GeS, sheet, +1.5% biaxial strain in its plane
functional: PBE+D3(BJ)
strain-induced change in total energy: 3.648 meV per atom
mean in-plane 2D stress (positive = tensile): 0.944 N/m

ordered In₀.₅Al₀.₅N in P6̄m2, hexagonal, at 8 GPa
functional: HSE06@PBE
theoretical energy gap: 1.9 eV
measured: In0.5Al0.5N (alloy, wurtzite, P63mc): optical gap 2.56 eV (film, sputtered on sapphire, degenerate n-type 10^20-10^21 cm-3, Burstein-Moss shifted)

InBNP in P3m1, trigonal
functional: r²SCAN
remark: doubtful: the gap is so narrow that the bands may be crossed or inverted
theoretical direct band gap: 0.108 eV

ordered Hf₀.₅Zr₀.₅O₂ in P4̄m2, tetragonal, +1.6% biaxial strain in the (110) plane
functional: PBEsol
remark: without LO-TO splitting
highest-frequency Γ mode without LO–TO splitting: 646 cm-1

BaSrPb₂O₆ in Pmma, orthorhombic, Pmma order with 67% unlike pairs
functional: MACE-MPA-0 (machine-learned potential)
maximum phonon frequency at Γ (simulation cell): 608.1 cm-1
energy relative to the Imm2 ordering: 2.444 meV per atom

RuCoSi2 in P21, -3% biaxial strain in the (001) plane
functional: PBEsol
longest Co–X distance (X = first-shell neighbor): 2.871 Å
relative change in the (001) interplanar spacing: 3.317 %

NbPbC₂ in P3̄m1, trigonal
functional: r²SCAN
theoretical energy gap: 0.0 eV

SnSi₅ in P3m1, trigonal, +2.4% biaxial strain in the (0001) plane, other dimensions held
functional: r²SCAN
average distance from each atom to its closest neighbor: 2.412 Å
distance from silicon to the closest atom in its first coordination shell: 2.358 Å
longest Si–X distance (X = first-shell neighbor): 2.621 Å

NbWTi₂O₈ in Pm, monoclinic
functional: RPBE
density of electronic states g(E) within roughly 0.4 eV on either side of the Fermi level: 0.426 states/eV per atom

alpha-NaCoO₂
functional: PBEsol
remark: doubtful
mh* (harmonic average over directions): 4.250 mₑ

Au₂CuClBr₂ in P3m1, trigonal
functional: PW91
remark: doubtful
density of electronic states g(E) within roughly 0.2 eV on either side of the Fermi level: 0.278 states/eV per atom

SnGeSi2O8 in P3, at 2 GPa
functional: r²SCAN
lattice parameter a: 5.101 Å
lattice parameter c: 9.180 Å
density: 3.014 g/cm3
average distance from each atom to its closest neighbor: 1.671 Å
distance from tin to the closest atom in its first coordination shell: 1.901 Å
longest Sn–X distance (X = first-shell neighbor): 1.936 Å

ordered Hf₀.₃₇₅Zr₀.₆₂₅N in P6̄m2, hexagonal, P-6m2 order with 38% unlike pairs
functional: LDA
E_form: -2.2 eV/atom

ordered Hf₀.₈Zr₀.₂O₂ in C2/m, monoclinic
functional: PBEsol
E_form: -3.6 eV/atom

HgTe in P3221
functional: PBEsol
ΔE (vs. P3121 phase): -0.65 meV per atom

Zn₃GaN in Pm3̄m, cubic
functional: PBE
density of electronic states g(E) within roughly 0.2 eV on either side of the Fermi level: 0.478 states/eV per atom

CdAg in Pm-3m
functional: LDA (VWN)
remark: doubtful
mean magnitude of the group velocity on the Fermi surface: 14.64 10⁵ m/s

Y₂AlSi₂ in Immm, orthorhombic
functional: r²SCAN
V/N: 20 Å3/atom
measured: volume 20.17 Å³/atom (diffraction)

HfZrMo₂N₄ in Cm, monoclinic
functional: revPBE
remark: doubtful: it includes the strain energy of another functional's geometry
E_form: -0.9 eV/atom

CsPbI₃ in Pm3̄m, cubic, on the lattice of CsPbBr3
functional: GW (G0W0 from LDA)
theoretical direct band gap: 1.015 eV

Hf₂N₂O in Imm2, orthorhombic
functional: PBE
density: 6.503 g/cm3
average distance from each atom to its closest neighbor: 1.989 Å
lattice parameter a: 3.534 Å
unit cell dimension b: 10.65 Å
lattice parameter c: 5.438 Å
average distance from the Hf site to its 4 nearest neighbors: 2.030 Å

WMo3S8 in Imm2
functional: rev-vdW-DF2
mh* (harmonic average over directions): 0.744 mₑ

Co₂ZrSi₂ in I4/mmm, tetragonal
functional: PBEsol
V/N: 13 Å3/atom

Cd3SSe2 in R3, +1% biaxial strain in the (0001) plane
functional: HSE06@PBE
theoretical direct band gap: 1.517 eV